Simulation summary

formula  symmetry  case  experiment  method  remark  result
Be3Mn4Si3O12S  P-43n  -  a = 8.294 Å (helvine)  DFT-PBEsol  -  lattice constant a 8.217 Å
InSb  -  -  C44 = 30.2 GPa (single crystal, 300 K)  DFT (LDA)  -  elastic constant C33 66.0 GPa; elastic constant C44 29.5 GPa; elastic constant C66 29.5 GPa
B6O  R-3m  -  -  PBE+D3  -  elastic constant C33 471 GPa; elastic constant C44 181 GPa; elastic constant C66 234 GPa
GdB6  Pm-3m  -  Young's modulus = 209 GPa (polycrystal, 96.7% dense), C11 = 467 GPa (single crystal, 200 K, ultrasonic), C12 = 51 GPa (single crystal, 200 K, ultrasonic)  LAK  -  isotropic shear modulus 100 GPa; isotropic Young's modulus 253 GPa; isotropic Poisson's ratio 0.265; elastic constant C11 486 GPa; elastic constant C12 25.8 GPa; elastic constant C13 25.8 GPa
Bi2Mo3O12  P21/c  -  -  DFT-PBEsol  -  energy of formation -1.8 eV/atom
chalcopyrite CuGaTe2  I-42d  at the r2SCAN+rVV10 geometry  band gap = 1.23 eV (chalcopyrite)  DD-RSH-CAM with spin-orbit coupling  -  computed band gap 1.5 eV
kyawthuite (BiSbO4)  -  -  -  RPBE  -  energy of formation -1.2 eV/atom
PrNi5  P6/mmm  -  -  r2SCAN0  in its own antiferromagnetic order; 4f moments left out  net moment 0.0 μB/atom